monoclinic NaAgF2 in P21/m, -1% uniaxial strain along [100] by DFT-PBEsol → lowest zone-center optical phonon frequency (negative if imaginary) 54.55 1/cm
cubic MgIn2O4 (magnesium indium oxide) in Fd-3m, on the lattice of CdIn2O4 by DFT-HSE06 → calculated smallest direct gap 3.052 eV
double perovskite strontium aluminum tantalate in Fm-3m, +2.4% uniaxial strain along [001], other dimensions held by DFT-PBEsol (remark: without LO-TO splitting) → highest phonon wavenumber at q = 0 (without LO–TO splitting) 835 1/cm
trigonal RbLiTeF6 in P312 by DFT-PBEsol → atomic volume 17.9 Å3/atom
tetragonal CdIn2Te4 (cadmium indium telluride) in I4/m by PET-OMAD-S (machine-learned potential) → formation energy per atom -0.23 eV per atom
orthorhombic CaF2 (calcium fluoride) in Pnma by sX-LDA → calculated band gap Eg 9.95 eV [measured: CaF2 (Fm-3m): band gap = 12.1 eV (bulk)]
Y4Te5Se3 in Fmm2 by DFT-HSE06 → atomic volume 26.5 Å3/atom
Ti3InN in Pm-3m, -2% biaxial strain in the (001) plane by DFT (LDA) → atomic volume 13.8 Å3/atom
Nb2Ta3 in C2/m, on the lattice of Nb2Mo3 by PET-OMat-S (machine-learned potential) (remark: without LO-TO splitting) → highest phonon wavenumber at q = 0 (without LO–TO splitting) 220 1/cm
Ru5Rh in P-62m by DFT-HSE06 → calculated band gap Eg 0.00 eV
TaVPd2Si4 in P4/mmm by PBEsol+DMFT → largest paramagnetic-state d-shell local moment at long times 0.285 μ_B, largest instantaneous d-electron local moment 1.857 μ_B, quasiparticle mass renormalisation 1.106
monoclinic HfPtS3Se in Cm by RPA@r2SCAN → formation energy per atom -1.14 eV per atom
monoclinic Rb2AcLaSe4 in P2/m by DFT-r2SCAN → mean distance d_avg of the 6 nearest atoms from the Rb site 3.514 Å
monoclinic WZrSi2 in P21/m by PET-OMat-S (machine-learned potential) (remark: without LO-TO splitting) → highest phonon wavenumber at q = 0 (without LO–TO splitting) 431 1/cm
PtPdAgZn in Pmmm by DFT-PBEsol → lowest zone-center optical phonon frequency (negative if imaginary) 101.4 1/cm, EPC constant λ 0.225, electronic mean free path ℓ at room temperature 18.91 nm
tetragonal Cd3IrAu2 in P4/mmm by DFT-r2SCAN → atomic volume 18.0 Å3/atom
La2Cu in Pnnm by BEEF-vdW → formation energy per atom 0.06 eV per atom
rhombohedral ordered Cs1.5Li1.5As in R-3m by r2SCAN+D3(BJ)-ATM → formation energy per atom -0.64 eV per atom
Bi3S3O2 in I4/mmm by r2SCAN+D3(BJ)-ATM → calculated smallest direct gap 0.567 eV
monoclinic CaO2 (calcium peroxide) in C2/c by DFT-r2SCAN → lowest zone-center optical phonon frequency (negative if imaginary) 168.5 1/cm, mean clamped-ion dielectric constant 3.202, orientationally averaged refractive index in the long-wavelength limit 1.790 [measured: CaO2 (tetragonal, I4/mmm): refractive index = 1.895 (at 589 nm)]
monoclinic MgAgAl4 in C2/m, +2.4% biaxial strain in the (001) plane by vdW-DF → density of states N(E) averaged over approximately EF ± 0.2 eV 0.385 states/eV per atom, energy difference ΔE with respect to the unstrained lattice 3.409 meV/atom, mean biaxial stress (tension positive) 0.724 GPa
eta-AuSn4 in Ccce, -3% uniaxial strain along [100] by DFT-r2SCAN (remark: doubtful) → energy difference ΔE with respect to the unstrained lattice 5.792 meV/atom
w-boron nitride in P63mc by DFT-r2SCAN → lowest zone-center optical phonon frequency (negative if imaginary) 487.3 1/cm, mean clamped-ion dielectric constant 4.462, orientationally averaged refractive index in the long-wavelength limit 2.112, birefringence (ne − no) 0.036 [measured: BN (cubic): electronic permittivity = 4.5 (polycrystal, 298 K, hot-pressed compact of crystallites, infrared reflectivity oscillator analysis); BN (cubic, F-43m): refractive index = 2.11 (at 500 nm, 298 K); BN (hexagonal layered (hBN), P63/mmc): size of the birefringence = 0.9 (single crystal, at 250 nm, optically negative, imaging spectroscopic ellipsometry)]
W2HfSi2C5 in P3m1 by PET-MAD-S 1.6 (machine-learned potential) → Voigt–Reuss–Hill shear modulus 79.63 GPa, VRH-averaged elastic modulus E 211.6 GPa, stiffness matrix element C11 306.5 GPa, stiffness matrix element C12 119.0 GPa, stiffness matrix element C13 157.0 GPa, stiffness matrix element C33 398.7 GPa
trigonal TiV2Si2C5 in P3m1 by PET-MAD-S 1.6 (machine-learned potential) → Voigt–Reuss–Hill shear modulus 107.0 GPa, VRH-averaged elastic modulus E 272.3 GPa, stiffness matrix element C11 366.1 GPa, stiffness matrix element C12 116.6 GPa, stiffness matrix element C13 110.2 GPa, stiffness matrix element C33 387.2 GPa
cubic SrCaAuP in F-43m by DFT-PBEsol → lowest zone-center optical phonon frequency (negative if imaginary) 78.50 1/cm, birefringence (ne − no) 0.000
Ag2P2O7 in C2/m, +3.38% shear strain between [001] and [010] by DFT-PBEsol → density of states N(E) averaged over approximately EF ± 0.4 eV 0.305 states/eV per atom, energy difference ΔE with respect to the unstrained lattice 1.821 meV/atom, shear stress 1.332 GPa
orthorhombic ordered In0.25Ga0.75N in Pmm2, at 4 GPa by PET-OMat-S+D3(BJ) (machine-learned potential) → atomic volume 12.2 Å3/atom
rhombohedral Ta6C3N in R3 by DFT-PBEsol → calculated band gap Eg 0.00 eV
WRuIrCu in Pmmm by mBEEF → formation energy per atom 0.06 eV per atom
fcc copper by MS-PBEl → calculated band gap Eg 0.00 eV [measured: band gap = 0 eV (a metal, no gap)]
orthorhombic WMoRu5Rh in Amm2 by DFT-PBEsol → lowest zone-center optical phonon frequency (negative if imaginary) 115.3 1/cm, EPC constant λ 0.407, electronic mean free path ℓ at room temperature 6.812 nm